magnesium titanium carbide (MgTi2C) (R-3m, No. 166)
functional: PET-MAD-S 1.6 (machine-learned potential)
polycrystalline shear modulus in the Voigt-Reuss-Hill approximation: 64.74 GPa
modulus of elasticity (Hill average): 159.4 GPa
C11: 230.7 GPa
C12: 37.66 GPa
C13: 43.89 GPa
C33: 180.6 GPa

RuRhCo2Ni (Cm)
functional: PET-OMat-S (machine-learned potential)
polycrystalline shear modulus in the Voigt-Reuss-Hill approximation: 104.4 GPa
modulus of elasticity (Hill average): 259.2 GPa
highest Γ-point phonon frequency of the simulation cell: 245.1 1/cm
formation energy referenced to the Cm phases of RuRhCo3 and RuRhNi3: 8.580 meV per atom
ν_VRH: 0.241
polycrystalline P-wave velocity: 5.407 km/s

Zr4TaNb4V3N4 (I4mm, No. 107)
functional: SevenNet-l3i5 (machine-learned potential)
polycrystalline shear modulus in the Voigt-Reuss-Hill approximation: 61.72 GPa
modulus of elasticity (Hill average): 166.5 GPa
highest Γ-point phonon frequency of the simulation cell: 586.8 1/cm
formation energy referenced to the P4mm phases of ZrTaNbN and ZrNbVN: 21.92 meV per atom
ν_VRH: 0.349
polycrystalline P-wave velocity: 5.803 km/s

antifluorite Mg2Ge (Fm-3m)
functional: vdW-DF
polycrystalline shear modulus in the Voigt-Reuss-Hill approximation: 44.42 GPa
modulus of elasticity (Hill average): 103.8 GPa
C11: 112.7 GPa
C12: 22.06 GPa
C44: 43.81 GPa
ν_VRH: 0.169
experimental value: shear modulus 46.8 GPa (Voigt average from measured stiffnesses), C11 117.9 GPa, C12 23 GPa (single crystal, 298 K, adiabatic), C44 47 GPa (single crystal, 298 K, adiabatic)

tetragonal PbTiO3 (P4mm, No. 99)
functional: r²SCAN
polycrystalline shear modulus in the Voigt-Reuss-Hill approximation: 42.02 GPa
modulus of elasticity (Hill average): 105.1 GPa
C11: 238.1 GPa
C12: 103.8 GPa
C13: 71.98 GPa
C33: 41.63 GPa
experimental value: Young's modulus 81 GPa (298 K), C11 235 GPa (perovskite, 300 K, Brillouin scattering), C12 90 GPa (tetragonal), C13 99 GPa (single crystal, Brillouin scattering), C33 70 GPa (single crystal, Brillouin scattering)

Rb3Ag3As2 (R-3m)
functional: HSE
polycrystalline shear modulus in the Voigt-Reuss-Hill approximation: 8.68 GPa
modulus of elasticity (Hill average): 22.85 GPa
C11: 33.90 GPa
C12: 9.93 GPa
C13: 15.16 GPa
C33: 40.69 GPa

tantalum ruthenium silicide (TaRuSi) (Pnma, No. 62)
functional: PET-MAD-S 1.6 (machine-learned potential)
polycrystalline shear modulus in the Voigt-Reuss-Hill approximation: 76.64 GPa
modulus of elasticity (Hill average): 205.2 GPa
ν_VRH: 0.339
polycrystalline P-wave velocity: 5.158 km/s
S-wave velocity of the polycrystalline material: 2.546 km/s
elastic-constant Debye temperature T_D: 348.8 K
experimental value: TaRuSi (orthorhombic TiFeSi type, Ima2): Debye temperature 296 K (ceramic, calorimetric, low-temperature specific heat)

magnesium silver indium sulfide (MgAgInS3) (Cm, No. 8)
functional: r²SCAN
polycrystalline shear modulus in the Voigt-Reuss-Hill approximation: 16.57 GPa
modulus of elasticity (Hill average): 45.44 GPa
ν_VRH: 0.371
polycrystalline P-wave velocity: 4.510 km/s
S-wave velocity of the polycrystalline material: 2.042 km/s
elastic-constant Debye temperature T_D: 238.0 K

Co-Fe-Ni compound Co4Fe3Ni (P-6m2, No. 187)
functional: SevenNet-l3i5 (machine-learned potential)
polycrystalline shear modulus in the Voigt-Reuss-Hill approximation: 67.88 GPa
modulus of elasticity (Hill average): 181.2 GPa
C11: 280.6 GPa
C12: 176.4 GPa
C13: 108.8 GPa
C33: 301.5 GPa

BaSrCoVO6 (F-43m, No. 216)
functional: r²SCAN
polycrystalline shear modulus in the Voigt-Reuss-Hill approximation: 111.7 GPa
modulus of elasticity (Hill average): 278.9 GPa
highest Γ-point phonon frequency of the simulation cell: 730.5 1/cm
ν_VRH: 0.249
polycrystalline P-wave velocity: 7.288 km/s
S-wave velocity of the polycrystalline material: 4.216 km/s

Ca-Ga-Al compound Ca4Ga2Al (R-3m, No. 166)
functional: MACE-MPA-0 (machine-learned potential)
polycrystalline shear modulus in the Voigt-Reuss-Hill approximation: 19.37 GPa
modulus of elasticity (Hill average): 47.22 GPa
C11: 57.08 GPa
C12: 22.10 GPa
C13: 10.25 GPa
C33: 53.88 GPa

Mg-Ir-Li-Zn compound Mg2Ir2LiZn3 (C222, No. 21)
functional: PET-OMAD-S (machine-learned potential)
polycrystalline shear modulus in the Voigt-Reuss-Hill approximation: 46.42 GPa
modulus of elasticity (Hill average): 123.4 GPa
highest Γ-point phonon frequency of the simulation cell: 444.7 1/cm
ν_VRH: 0.329
polycrystalline P-wave velocity: 4.421 km/s
S-wave velocity of the polycrystalline material: 2.232 km/s

rubidium gallium bromide (RbGaBr6) (P1, No. 1)
functional: GGA-PBEsol
polycrystalline shear modulus in the Voigt-Reuss-Hill approximation: 2.36 GPa
modulus of elasticity (Hill average): 6.18 GPa
ν_VRH: 0.309

scandium telluride (Sc2Te3) (P2_1/m, No. 11)
functional: SevenNet-l3i5 (machine-learned potential)
polycrystalline shear modulus in the Voigt-Reuss-Hill approximation: 14.10 GPa
modulus of elasticity (Hill average): 36.55 GPa
ν_VRH: 0.296
polycrystalline P-wave velocity: 3.076 km/s
S-wave velocity of the polycrystalline material: 1.656 km/s
elastic-constant Debye temperature T_D: 176.1 K

V-Cr-Al compound V3CrAl5 (Imm2, No. 44)
functional: PET-OMat-S (machine-learned potential)
polycrystalline shear modulus in the Voigt-Reuss-Hill approximation: 48.48 GPa
modulus of elasticity (Hill average): 128.1 GPa
highest Γ-point phonon frequency of the simulation cell: 368.8 1/cm
ν_VRH: 0.321
polycrystalline P-wave velocity: 6.472 km/s
S-wave velocity of the polycrystalline material: 3.321 km/s

Cu3Ag3O2 (P1)
functional: MACE-MPA-0 (machine-learned potential)
polycrystalline shear modulus in the Voigt-Reuss-Hill approximation: 26.80 GPa
modulus of elasticity (Hill average): 73.91 GPa
highest Γ-point phonon frequency of the simulation cell: 431.9 1/cm
formation energy referenced to the P-31m phases of Ag3O and Cu3O: 17.99 meV per atom
ν_VRH: 0.379
polycrystalline P-wave velocity: 4.033 km/s

Co-Rh-Ni compound Co4Rh2Ni5 (P1, No. 1)
functional: MACE-MPA-0 (machine-learned potential)
polycrystalline shear modulus in the Voigt-Reuss-Hill approximation: 106.7 GPa
modulus of elasticity (Hill average): 274.7 GPa
highest Γ-point phonon frequency of the simulation cell: 245.6 1/cm
formation energy referenced to the P-1 phases of Rh6Ni5 and Co6Ni5: 12.78 meV per atom
ν_VRH: 0.287
polycrystalline P-wave velocity: 6.142 km/s

vanadium silver oxide (V2AgO6) (P-1, No. 2)
functional: GGA-PBEsol
polycrystalline shear modulus in the Voigt-Reuss-Hill approximation: 25.15 GPa
modulus of elasticity (Hill average): 61.54 GPa
maximum local spin moment: 0.421 μB
ν_VRH: 0.224
polycrystalline P-wave velocity: 4.094 km/s
S-wave velocity of the polycrystalline material: 2.443 km/s

Ca-Zn-Cu-Al compound Ca2Zn2CuAl (Cmcm, No. 63)
functional: PET-MAD-S 1.6 (machine-learned potential)
polycrystalline shear modulus in the Voigt-Reuss-Hill approximation: 36.94 GPa
modulus of elasticity (Hill average): 90.63 GPa
highest Γ-point phonon frequency of the simulation cell: 263.2 1/cm
formation energy referenced to the P63/mmc phases of Ca2Zn3Al and Ca2Cu3Al: -5.108 meV per atom
ν_VRH: 0.227
polycrystalline P-wave velocity: 4.910 km/s

ordered CsSrP0.5As0.5 (P4mm, No. 99)
functional: GGA-PBEsol
polycrystalline shear modulus in the Voigt-Reuss-Hill approximation: 8.62 GPa
modulus of elasticity (Hill average): 22.56 GPa
C11: 37.84 GPa
C12: 5.97 GPa

K2SeSO8 (P1, No. 1)
functional: MACE-MPA-0 (machine-learned potential)
polycrystalline shear modulus in the Voigt-Reuss-Hill approximation: 7.57 GPa
modulus of elasticity (Hill average): 19.81 GPa
highest Γ-point phonon frequency of the simulation cell: 1169 1/cm
formation energy referenced to the P-1 phases of KSO4 and KSeO4: 2.159 meV per atom
ν_VRH: 0.308
polycrystalline P-wave velocity: 3.311 km/s

yttrium scandium aluminum nitride (Y3Sc2AlN6) (Cm, No. 8)
functional: GGA-PBEsol
polycrystalline shear modulus in the Voigt-Reuss-Hill approximation: 118.0 GPa
modulus of elasticity (Hill average): 290.0 GPa
ν_VRH: 0.229

yttrium platinum phosphide (Y2Pt6P) (R-3m, No. 166)
functional: PET-OMAD-S (machine-learned potential)
polycrystalline shear modulus in the Voigt-Reuss-Hill approximation: 67.11 GPa
modulus of elasticity (Hill average): 179.6 GPa
C11: 287.8 GPa
C12: 132.4 GPa
C13: 139.1 GPa
C33: 269.3 GPa

Zn-Al compound Zn2Al7 (P-31m, No. 162)
functional: MACE-MPA-0 (machine-learned potential)
polycrystalline shear modulus in the Voigt-Reuss-Hill approximation: 20.36 GPa
modulus of elasticity (Hill average): 56.06 GPa
C11: 101.6 GPa
C12: 60.56 GPa
C13: 64.69 GPa
C33: 99.52 GPa

Ir3S2Te4 (C2/m, No. 12)
functional: SevenNet-l3i5 (machine-learned potential)
polycrystalline shear modulus in the Voigt-Reuss-Hill approximation: 23.01 GPa
modulus of elasticity (Hill average): 61.59 GPa
highest Γ-point phonon frequency of the simulation cell: 335.8 1/cm
ν_VRH: 0.338
polycrystalline P-wave velocity: 3.150 km/s
S-wave velocity of the polycrystalline material: 1.557 km/s

Ba3Hf3AsP5 (Cm)
functional: PET-OMat-S (machine-learned potential)
polycrystalline shear modulus in the Voigt-Reuss-Hill approximation: 43.85 GPa
modulus of elasticity (Hill average): 109.2 GPa
highest Γ-point phonon frequency of the simulation cell: 304.7 1/cm
formation energy referenced to the R-3m phases of BaHfAs2 and BaHfP2: 1.244 meV per atom
ν_VRH: 0.244
polycrystalline P-wave velocity: 4.470 km/s

lithium lanthanum silver phosphide (LiLaAg2P2) (P-3m1, No. 164)
functional: PET-OMAD-S (machine-learned potential)
polycrystalline shear modulus in the Voigt-Reuss-Hill approximation: 23.79 GPa
modulus of elasticity (Hill average): 64.75 GPa
C11: 157.8 GPa
C12: 59.54 GPa
C13: 40.61 GPa
C33: 114.9 GPa

Au-Cu-Sn compound AuCu5Sn6 (P-31m, No. 162)
functional: PET-OMat-S (machine-learned potential)
polycrystalline shear modulus in the Voigt-Reuss-Hill approximation: 29.69 GPa
modulus of elasticity (Hill average): 77.99 GPa
C11: 104.8 GPa
C12: 51.09 GPa
C13: 51.09 GPa
C33: 110.8 GPa

KRbAsOF5 (Imm2)
functional: HSE
polycrystalline shear modulus in the Voigt-Reuss-Hill approximation: 7.82 GPa
modulus of elasticity (Hill average): 20.59 GPa
formation energy referenced to the I4mm phases of Rb2AsOF5 and K2AsOF5: 3.147 meV per atom
ν_VRH: 0.316
polycrystalline P-wave velocity: 2.956 km/s
S-wave velocity of the polycrystalline material: 1.533 km/s

Pt-Au-Cu compound Pt2Au2Cu3 (P-1, No. 2)
functional: EAM (force field)
polycrystalline shear modulus in the Voigt-Reuss-Hill approximation: 35.88 GPa
modulus of elasticity (Hill average): 100.1 GPa
ν_VRH: 0.395
polycrystalline P-wave velocity: 3.534 km/s
S-wave velocity of the polycrystalline material: 1.471 km/s
elastic-constant Debye temperature T_D: 205.8 K

V-Pt-Pd compound V5Pt4Pd (P4/mmm, No. 123)
functional: MACE-MPA-0 (machine-learned potential)
polycrystalline shear modulus in the Voigt-Reuss-Hill approximation: 112.8 GPa
modulus of elasticity (Hill average): 290.0 GPa
C11: 427.5 GPa
C12: 117.5 GPa
C13: 144.0 GPa
C33: 365.5 GPa

Mn3FePt2Al6 (I4mm)
functional: PET-OMat-S (machine-learned potential)
polycrystalline shear modulus in the Voigt-Reuss-Hill approximation: 37.68 GPa
modulus of elasticity (Hill average): 104.2 GPa
highest Γ-point phonon frequency of the simulation cell: 369.1 1/cm
formation energy referenced to the P4/mmm phases of Fe2PtAl3 and Mn2PtAl3: 6.525 meV per atom
ν_VRH: 0.383
polycrystalline P-wave velocity: 4.926 km/s